Simulation summary

We ran DFT (r2SCAN) on a P atom occupying a Si lattice site (site 3 of 3) in GeSi3 [P-6m2, No. 187] (doped with 1.85% phosphorus) and found that its lattice constant a is 3.872 Å, its lattice constant c is 12.73 Å, its mean distance from the doped site to its 4 nearest neighbours is 2.385 Å and its change in volume per atom is -0.139 %.
When an ultrathin sheet of Sn2ZnO3 (tin zinc oxide) [P21/m, No. 11] (1L nanosheet) is calculated with r²SCAN+D3(BJ) (remark: doubtful: it relaxed to a cell whose proportions differ from the given one's by over 8%), the ionization potential is 5.50 eV.
When a neutral native Fe interstitial in Fe [Fm-3m, No. 225] (27-atom host supercell, chemical potentials taken from the elemental phases) is calculated with DFT (PBEsol) (remark: doubtful: the reference from which the result counts may be unsound), the formation energy is 4.91 eV.
When an Al atom occupying a Ge lattice site in Ge3Si3N8 [P-6, No. 174] (doped with 16.7% aluminum) is calculated with RPBE+D3(BJ) (remark: doubtful: the moment doesn't fit the electron count, so bands are partly filled on this k-mesh), the net spin moment of the cell is 0.765 μB and the largest spin moment on one atom is 0.293 μB.
When a sheet of BiTeI [P3m1] (2 layers) is calculated with PBE+D3(BJ), the electron effective mass is 0.30 m_e.
When an In atom occupying a Zn lattice site in Zn3Al2S6 (zinc aluminum sulfide) [R3, No. 146] (on 1 of 9 sublattice sites) is calculated with SevenNet-l3i5 (machine-learned potential), the substitution energy is 0.88 eV.
When Au2Rb2I3Cl3 [P1, No. 1] is calculated with revTPSS, the hole mass (harmonic mean over directions) is 0.196 m_e.
When a (10-11) slab of PdCo2Si6 (palladium cobalt silicide) [P-3m1, No. 164] (12.4 Å slab) is calculated with DFT (PBE), the work function is 4.90 eV.
We ran SevenNet-0 (machine-learned potential) on Hf2CN [P4/mmm, No. 123] and found that its elastic Debye temperature is 454.2 K.
We ran HSE06@PBE on a (0001)-cut slab of LiNbO3 (lithium niobium oxide) (≈9 Å thick, Li → K substitution at the outermost Li sites) and found that its ionization potential is 4.51 eV.
When MoO3 [P6/mmm] is calculated with PET-OMat-S (machine-learned potential), the volume is 15.2 Å³/atom. In experiments on MoO3 (Pnma), the volume is 12.69 Å³/atom (diffraction).
When a (100) slab of β-Ga2O3 [C2/m, No. 12] (17.9 Å slab) is calculated with PBE+D3(BJ) (remark: doubtful: it includes the strain energy of another functional's geometry), the surface energy is 0.84 J/m2.
When InAl2ScY2N6 [C2/m, No. 12] is calculated with DFT (PBEsol), the hole mass (harmonic mean over directions) is 0.365 m_e and the energy of mixing from Y2Sc3InN6 and Y2Al3InN6 in the C2/m structure is 49.76 meV/atom.
We ran WC on a (11-20) slab of Sc2CS [P3m1, No. 156] (5.7 Å slab) (remark: doubtful: it includes the strain energy of another functional's geometry) and found that its surface energy is 0.95 J/m2.
When Zn2STe [P3m1, No. 156] is calculated with revPBE, the volume is 26.2 Å³/atom.
When Cs3RbPt2Cl12 (cesium rubidium platinum chloride) [P-4m2, No. 115] is calculated with DFT (r2SCAN) (remark: doubtful), the hole mass (harmonic mean over directions) is 3.372 m_e.
When a (10-10) slab of CdZrN2 (cadmium zirconium nitride) [R-3m, No. 166] (3.8 Å slab) is calculated with DFT (PBEsol), the ionization potential is 4.53 eV.
When a (100) slab of Sr2PdO3 (strontium palladium oxide) [Immm, No. 71] (3.6 Å slab) is calculated with DFT (PBE), the surface energy is 0.76 J/m2.
When Se [P3121, No. 152] is calculated with PBE+D3(BJ), the theoretical widest gap near the Fermi level is 0.310 eV and the theoretical gap between filled and empty levels is 0.310 eV. Experiment gives Se (P3121) a band gap of 1.8 eV (grey (trigonal)).
When SiGe5N8 [I-4] is calculated with HSE06@PBE, the theoretical band gap is 3.74 eV.
When TiVO4 (titanium vanadium oxide) [I-4m2, No. 119] is calculated with DFT (PBEsol), the lattice constant a is 3.744 Å, the lattice constant c is 9.375 Å, the density is 4.114 g/cm³, the mean distance to the nearest neighbour is 1.910 Å and the mean distance from Ti to its 6 nearest neighbours is 1.947 Å.
We ran DFT (PBE) on an ultrathin sheet of HfSe2 (hafnium selenide) [P63/mmc, No. 194] (N = 4 layers) and found that its electron affinity is 5.64 eV.
We ran DFT (LDA) on BiSbSe2S [R3m, No. 160] (remark: doubtful: it includes the strain energy of another functional's geometry) and found that its energy of mixing from BiSbS3 and BiSbSe3 in the R3m structure is 14.28 meV/atom.
When a neutral Si vacancy (site 2 of 4) in TiTaSi4 [Amm2] (30-atom cell, from the pure elements) is calculated with DFT (PBEsol), the formation energy is -0.21 eV.
We ran DFT (PBE) on InGaAl2Sb4 (indium gallium aluminum antimonide) [P-4m2, No. 115] and found that its elastic constant C13 is 32.64 GPa, its elastic constant C33 is 69.21 GPa and its elastic constant C44 is 32.71 GPa.
When a Sn atom occupying an Al lattice site (next to 4 As) in Al3PAs2 [I-4m2, No. 119] (on 1 of 15 sublattice sites) is calculated with DFT (r2SCAN), the lattice constant a is 3.969 Å, the lattice constant c is 16.96 Å, the mean distance from the doped site to its 4 nearest neighbours is 2.599 Å and the change in volume per atom is 1.071 %.
When a (110) slab of chalcopyrite InCuSe2 (8.3 Å slab) is calculated with DFT (PBEsol), the electron affinity is 4.49 eV. Measurements on InCuSe2 (chalcopyrite, I-42d) find an electron affinity of 4.7 eV.
We ran DFT (PBE) on a (010) slab of BiK2SbTe4 [C2/m, No. 12] (11.2 Å slab) (remark: doubtful: it includes the strain energy of another functional's geometry) and found that its surface energy is 0.37 J/m2.
We ran DFT (PBEsol) on MnFeCo6Si8 [R3] and found that its formation energy is -0.68 eV/atom.
We ran DFT (PBEsol) on a (110) slab of VNiP (vanadium nickel phosphide) [F-43m, No. 216] (3.8 Å slab) and found that its surface energy is 1.72 J/m2.
We ran DFT (PBE) on tetragonal CsO2 and found that its density of states within about 0.2 eV of the Fermi level is 2.255 states/eV per atom and its mean Fermi velocity is 0.842 10⁵ m/s.
When an ultrathin sheet of CdCl2-type NiCl2 (N = 3 layers) is calculated with WC, the largest spin moment on one atom is 1.458 μB.